| Formula | Symmetry | Method | Result | experimental value |
|---|---|---|---|---|
| sodium scandium oxide (NaScO2) | R-3m, No. 166 | DFT-HSE06 | calculated smallest direct gap 3.329 eV | - |
| UPSe | P4/nmm, No. 129 | PBEsol+U | magnetic moment 0.71 μB/atom | UPSe (I4/mmm): saturation moment per atom = 0.3433 μB (5 K, spontaneous moment from easy-axis magnetisation) |